{"compound": "rhombohedral La2PtAl3", "space_group": "R-3m", "method": "PBEsol", "remark": "without LO-TO splitting", "highest zone-center phonon frequency [cm-1]": 320}
{"compound": "tetragonal potassium tetrafluorogallate", "space_group": "P4/mmm", "method": "HSE06", "remark": "doubtful: two programs disagree under PBEsol", "volume [Å³/atom]": 15.4, "observed": "KGaF4 (Pnma): volume = 14.56 Å³/atom (diffraction)"}
{"compound": "2H-molybdenum(IV) telluride", "system": "under biaxial strain of -3% in the (0001) plane", "method": "rev-vdW-DF2", "lowest optical phonon at the zone centre (negative if imaginary) [cm⁻¹]": 26.04, "mean lattice thermal conductivity at 300 K [W/(m K)]": 16.75, "lattice thermal conductivity across the c axis at 300 K [W/(m K)]": 23.77, "lattice thermal conductivity along the c axis at 300 K [W/(m K)]": 2.709, "mean lattice thermal conductivity at 300 K with a single isotope of each element [W/(m K)]": 17.74, "observed": "unstrained MoTe2 (P63/mmc): thermal conductivity = 2.5 W/(m K) (single crystal, along c, 300 K, TDTR), thermal conductivity = 19 W/(m K) (single crystal, in the basal plane, 300 K, beam-offset TDTR)"}
{"compound": "orthorhombic Lu2S2Te", "space_group": "Immm", "method": "r²SCAN0", "calculated smallest direct gap [eV]": 3.876}